Computed values

monoclinic LaScBr4Cl2 [Pm] (+0.75% axial strain in the [001] direction) was studied in DFT (r2SCAN), where its mean atomic volume equals 32.0 Å³/atom.
Within DFT (LDA), trigonal VSn4S9Se [P3m1] is found to have a total magnetic moment per atom of 0.07 μ_B/atom.
Experiment gives LiFePO4 (Pnma) a volume of 10.39 Å³/atom (293 K, diffraction). triphylite (LiFePO4) was studied in PET-OMat-S (machine-learned potential) (remark: not the ground state), where its mean atomic volume equals 10.8 Å³/atom.
rhombohedral GaBNSb [R3m] was studied in vdW-DF-C09, where its mean atomic volume equals 15.4 Å³/atom.